Within DFT-LDA, Sn$_{2}$TiSe$_{6}$ (space group C2/m, #12) is found to have a density of states within about 0.2 eV of the Fermi level of 0.315 states/eV per atom.
Within PET-OMat-S (machine-learned potential), SnSi$_{2}$ (space group I4/mmm, #139) (at a pressure of 3 GPa) is found to have an enthalpy relative to the Imma structure of 173.9 meV/atom.
Sb$_{3}$AlPAs$_{3}$ (space group Pm, #6) (using the In$_{3}$AlPAs$_{3}$ cell parameters) was studied in GGA-PBEsol, where its mean distance to the nearest neighbour equals 2.561 Å and its mean distance from the Sb site to its 4 nearest neighbours equals 2.749 Å.
Within MACE-MPA-0 (machine-learned potential), WC-type NbN (space group P-6m2) is found to have an elastic constant C44 of 138.1 GPa.
InAuP2O6 (space group C2) was studied in DFT-LDA (remark: doubtful: it includes the strain energy of another functional's geometry), where its formation energy equals -1.58 eV per atom.
RhCu2Al6 (space group I4/mmm) (at 3 GPa) was studied in PET-MAD-S 1.6 (machine-learned potential), where its volume equals 15.8 Å³ per atom.
Within r²SCAN, B2 PtHf is found to have an elastic constant C44 of 49.02 GPa, a Poisson's ratio (Hill average) of 0.413, a longitudinal speed of sound in a polycrystal of 3.780 km/s, a transverse speed of sound in a polycrystal of 1.455 km/s and an elastic Debye temperature of 187.2 K.
Within PET-OMat-S (machine-learned potential), Al$_{3}$CuCo$_{2}$ (space group C2/m, #12) (remark: without LO-TO splitting) is found to have a highest zone-center phonon frequency of 363 cm⁻¹.
A sheet of InSe was studied in PBE+D3(BJ)+SOC, where its ionization potential equals 5.90 eV.
Within GGA-PBE, ordered Cd$_{0.4}$Hg$_{0.2}$Zn$_{0.4}$S (space group Cm, #8) is found to have a formation energy of -0.62 eV per atom.
Ti$_{3}$Zr$_{2}$HfN$_{6}$ (space group C2/m, #12) ((001) in-plane biaxial strain of -1.5%, no out-of-plane cell relaxation) was studied in r²SCAN, where its density of states within about 0.4 eV of the Fermi level equals 0.404 states/eV per atom, its energy relative to the unstrained cell equals 11.17 meV/atom and its mean in-plane stress, positive in tension equals -10.99 GPa.
SnZnMgSe$_{4}$ (space group Ama2, #40) was studied in GGA-PBEsol, where its formation energy equals -0.64 eV per atom.
Within GGA-PBE, PbGe (space group F$\bar{4}$3m, #216) (ε$_{biax}$ = +0.75% in the (110) plane) is found to have a volume of 33.6 Å³ per atom.
Within PBEsol+D3(BJ)-ATM, zinc-blende BeS (space group F-43m) (-1% uniaxial strain along [001]) is found to have a hole mass (harmonic mean over directions) of 0.442 m_e, an energy relative to the unstrained cell of 0.534 meV/atom and a uniaxial stress, positive in tension of -1.227 GPa.
Ga$_{3}$PAs$_{2}$ (space group P3m1, #156) (shear strain of +2.25% between the [1$\bar{1}$00] and [0001] directions) was studied in HSE06@PBE, where its theoretical band gap equals 1.56 eV.
InNiPdMn (space group F$\bar{4}$3m, #216) was studied in revPBE, where its density of states within about 0.2 eV of the Fermi level equals 0.564 states/eV per atom, its mean Fermi velocity equals 5.766 10⁵ m/s, its spin polarisation near the Fermi level equals -28.60 % and its largest spin moment on one atom equals 3.739 μB.
Within DFT-LDA, ordered Sc$_{0.5}$Al$_{0.5}$N (space group R$\bar{3}$m, #166) (ε$_{biax}$ = +3.6% in the (10$\bar{1}$0) plane) is found to have a hole mass (harmonic mean over directions) of 0.466 m_e.
VSr$_{2}$ScO$_{6}$ (space group P4/mmm, #123) (at a pressure of 6 GPa) was studied in r²SCAN, where its density of states within about 0.2 eV of the Fermi level equals 0.119 states/eV per atom.
Within GLLB-SC, ordered Mg$_{0.5}$Zn$_{0.5}$S$_{0.5}$Se$_{0.5}$ (space group Pmm2, #25) is found to have a mean electron effective mass of 0.22 electron masses.
ordered Sn$_{0.5}$Si$_{0.5}$O$_{2}$ (space group I4$_{1}$md, #109) ((001) in-plane biaxial strain of +2.4%, no out-of-plane cell relaxation) was studied in MACE-MPA-0 (machine-learned potential), where its energy relative to the unstrained cell equals 12.56 meV/atom and its mean in-plane stress, positive in tension equals 7.467 GPa.
As measured, GaP (F-43m) has a shear modulus of 55.3 GPa (isotropic average of measured elastic constants), a Young's modulus of 140 GPa, a C11 of 141 GPa, a C12 of 62.5 GPa (cubic, single crystal) and a C44 of 70.5 GPa (single crystal, 298 K). Within GGA-PBEsol, zinc-blende GaP (space group F-43m) is found to have a shear modulus (Hill average) of 53.22 GPa, a Young's modulus (Hill average) of 132.0 GPa, an elastic constant C11 of 134.4 GPa, an elastic constant C12 of 59.62 GPa and an elastic constant C44 of 67.39 GPa.
Within r²SCAN, AlInN2 (space group P3m1) is found to have a lowest optical phonon at the zone centre (negative if imaginary) of 151.4 cm⁻¹, a mean electronic relative permittivity of 5.609 and a long-wavelength refractive index (mean over directions) of 2.368.
In$_{3}$P$_{2}$Sb (space group P3m1, #156) (ε$_{biax}$ = -2% in the (0001) plane) was studied in GGA-PBEsol, where its lattice constant a equals 4.207 Å, its lattice constant c equals 10.70 Å, its density equals 5.348 g/cm³, its mean distance to the nearest neighbour equals 2.569 Å, its shortest distance from P to its first shell of neighbours equals 2.524 Å and its longest distance from P to its first shell of neighbours equals 2.563 Å.
Within GGA-PBEsol, SnNiAu$_{2}$ (space group F$\bar{4}$3m, #216) is found to have a density of states within about 0.2 eV of the Fermi level of 0.535 states/eV per atom and a mean Fermi velocity of 6.515 10⁵ m/s.
Measurements on Mn3PdN (Pm-3m) find a = 3.979 Å (diffraction). Within GGA-PBE, antiperovskite Mn3PdN (space group Pm-3m) (remark: not the ground state) is found to have a lattice constant a of 3.929 Å, a density of 7.807 g/cm³ and a mean distance to the nearest neighbour of 2.127 Å.
A two-dimensional structure of ordered W$_{0.5}$Mo$_{0.5}$O$_{3}$ (isotropic in-plane strain of -2%) was studied in r²SCAN, where its hole mass (harmonic mean over directions) equals 1.141 m_e and its mean in-plane stress, positive in tension equals -5.015 N/m.
NiPtNb (space group Imm2, #44) was studied in MACE-MPA-0 (machine-learned potential) (remark: without LO-TO splitting), where its highest zone-center phonon frequency equals 195 cm⁻¹.
As measured, unstrained CuBr (F-43m) has a refractive index of 2.09 (at 656 nm). As measured, unstrained CuBr (γ, F-43m) has an electronic permittivity of 4.06 (298 K). Within PBE+D4, CuBr-IV ((001) in-plane biaxial strain of +2.25%, no out-of-plane cell relaxation) (remark: doubtful: a control may not isolate what it is meant to, or may not be quite as described) is found to have a mean electronic relative permittivity of 5.283 and a long-wavelength refractive index (mean over directions) of 2.298.
In$_{2}$BAlN$_{4}$ (space group I$\bar{4}$, #82) (ε$_{biax}$ = +1% in the (001) plane) was studied in PBE+D4, where its energy relative to the unstrained cell equals 1.636 meV/atom and its mean in-plane stress, positive in tension equals 2.311 GPa.
CdCl$_{2}$ (space group R$\bar{3}$m, #166) was studied in DFT-LDA, where its bulk modulus equals 31 GPa.
ordered Sn$_{0.125}$Si$_{0.875}$ (space group P$\bar{4}$3m, #215) (ε$_{biax}$ = +1% in the (001) plane) was studied in r²SCAN, where its theoretical band gap equals 0.33 eV.
ordered W$_{0.75}$Mo$_{0.25}$O$_{3}$ (space group I4mm, #107) (+2% [110] uniaxial strain) was studied in HSE06@PBE, where its theoretical band gap equals 1.99 eV.